Computed values

Calculations on the Fe<sub>2</sub>Co<sub>2</sub>NiAl<sub>5</sub>(0001) surface in R3m with RPBE yield a H adsorption energy (RPBE) of -0.73 eV, a N adsorption energy (RPBE) of -0.04 eV and a hydrogen adsorption energy minus nitrogen adsorption energy calculated with the RPBE functional of -0.69 eV. With r2SCAN, we obtain for the (401) surface of Ca5Au2Tl4 in Pbam a surface energy per unit area of 0.69 J/m^2. With r2SCAN, we obtain for copper dissolved at low concentration in Ti<sub>4</sub>WC<sub>4</sub>N in Cmcm a dilute heat of solution of Cu of 3.39 eV, a dissolution energy of copper at saturation of 3.39 eV, a change in crystal volume on incorporating a single copper impurity of 1.2 Å3 and a heat of solution at saturation minus that from the element of 0.00 eV. With r²SCAN+rVV10, we obtain for BiLi2Rb in Pmmn a net magnetization of 0.00 μB/atom. With r2SCAN, we obtain for the CaIr<sub>2</sub>Si<sub>2</sub>(001) surface in Pnma a surface energy per unit area of 1.34 J/m^2. With r2SCAN, we obtain for Sc<sub>7</sub>Ta<sub>2</sub>N<sub>7</sub> in I4/mmm a mass per unit volume of 6.47 g/cm^3, an energy above the convex hull of competing phases of 70 meV/atom, a cohesive energy of 6.69 eV/atom and a DOS at the Fermi level of 0.31 per eV per atom. Calculations on TlAlAs<sub>2</sub> in P-4m2 (face: (0 0 1)) with r²SCAN+rVV10 yield a ⟨γ⟩_Wulff of 0.70 J/m^2, a largest {hkl} Wulff area fraction of 32 %, a flatness of the equilibrium crystal shape of 1.08, an elongation of the equilibrium crystal shape of 1, a Wulff shape sphericity Ψ of 0.95 and a ΔE<sub>f</sub> (5 nm particle) of -0.090 eV/atom. With r2SCAN, we obtain for Ta<sub>4</sub>Co<sub>2</sub>N in Fd-3m a formation energy per atom of -0.59 eV/atom. Calculations on Ca<sub>2</sub>AgCd<sub>3</sub>As<sub>4</sub> in P-6m2 with r2SCAN yield a calculated E<sub>gap</sub> of 0.00 eV. With r²SCAN+U, we obtain for NiTc<sub>2</sub>O<sub>8</sub> in P-3 (element: Li) an interstitial lithium storage capacity of 69 mAh/g. With r2SCAN, we obtain for the WGa<sub>4</sub>(110) surface in Im-3m (remark: on (110), O next to W, H to Ga) a r2SCAN E<sub>act</sub> for surface dissociation of H<sub>2</sub>O (gas-phase initial state) of 0.14 eV, a r2SCAN E<sub>act</sub> for H<sub>2</sub>O_ads dissociation of 0.59 eV and a H<sub>2</sub>O dissociation TS energy (r2SCAN) of 0.14 eV. With r²SCANh, we obtain for Ag<sub>15</sub>Pd<sub>2</sub>Ir<sub>15</sub>S<sub>32</sub> in Pm a calculated band gap in the presence of spin-orbit coupling of 1.07 eV and an energy above the convex hull of competing phases of 19 meV/atom. With r2SCAN, we obtain for ScH<sub>2</sub>Br in P2<sub>1</sub>/c a calculated minimum direct band gap of 2.58 eV. Calculations on CrTaMo<sub>2</sub>O<sub>10</sub> in P4/n with r²SCAN+U yield an incompressibility of 55 GPa. Calculations on Na<sub>2</sub>Li<sub>2</sub>Sr<sub>2</sub>CaSi<sub>2</sub>N<sub>6</sub> in Cm with PBEsol ΔSCF, scaled to measurement yield an estimated E<sub>abs</sub> (Ce³⁺, lowest 4f→5d) of 1.97 eV. Calculations on the LaPd<sub>3</sub>Si(100) surface in P4mm with r2SCAN yield a surface energy per unit area of 1.35 J/m^2.